At the OFR2 level, cubic TaCo₂Al (Fm3̄m) ((110) biaxial strain, ε = +2%) shows a density of states within about 0.2 eV of the Fermi energy of 0.234 states/eV per atom, a ⟨vF⟩ of 4.310 10⁵ m/s, a degree of spin polarisation around EF of 99.96 %, a largest single-site spin moment (m_max) of 1.060 μ_B, an elastic strain energy of 12.26 meV per atom and an average in-plane normal stress (+ tensile, − compressive) of 7.904 GPa. Measurements on unstrained TaCo2Al (Fm-3m) find an ordered moment of 0.75 μB (for Co).
According to GGA-PBEsol, Rh has a density of states within about 0.2 eV of the Fermi energy of 1.272 states/eV per atom, a ⟨vF⟩ of 6.213 10⁵ m/s, a VRH shear modulus G of 175.4 GPa, a Young's modulus (Voigt–Reuss–Hill average) of 439.7 GPa, an elastic stiffness c11 of 471.6 GPa and an elastic stiffness c12 of 209.6 GPa. As measured, it has a shear modulus of 153 GPa, a Young's modulus of 379 GPa (fcc, 293 K), a C11 of 412.6 GPa (single crystal, 300 K) and a C12 of 194 GPa (single crystal).
At the GGA-PBEsol level, Ge3Si4C3 (Cm) (at 16 GPa) (remark: doubtful: the k-mesh, or the interpolation on it, may be too coarse) shows a density of states within about 0.2 eV of the Fermi energy of 0.120 states/eV per atom.
According to optB88-vdW, Hf5MoRu4 (P4/mmm) has a density of states within about 0.2 eV of the Fermi energy of 0.479 states/eV per atom.